Calculated properties

Sn2SiGeO8 (Immm, No. 71)
functional: LDA
E_form: -2.25 eV/atom

α-SnSe (Pnma, No. 62)
functional: LDA
remark: doubtful: it includes the strain energy of another functional's geometry
E_form: -0.41 eV/atom
experiment: formation enthalpy -89.96 kJ/mol, or -0.4662 eV/atom

Zr3V (Fm-3m, No. 225)
functional: MACE-MPA-0 (machine-learned potential)
E_form: 0.17 eV/atom

Li2TaNbO6 (C2, No. 5)
functional: RPBE
remark: doubtful: it includes the strain energy of another functional's geometry
E_form: -2.50 eV/atom

HfSn3O8 (Immm, No. 71)
functional: MACE-MPA-0+D3(BJ) (machine-learned potential)
E_form: -2.37 eV/atom

AlIn2GaAs4 (P-42m, No. 111)
functional: PBEsol
E_form: -0.27 eV/atom

LaBiPb2 (P4/mmm, No. 123)
functional: LDA
E_form: -0.55 eV/atom

TiSiC2 (P63mc)
functional: PBEsol
remark: doubtful: it includes the strain energy of another functional's geometry
E_form: -0.08 eV/atom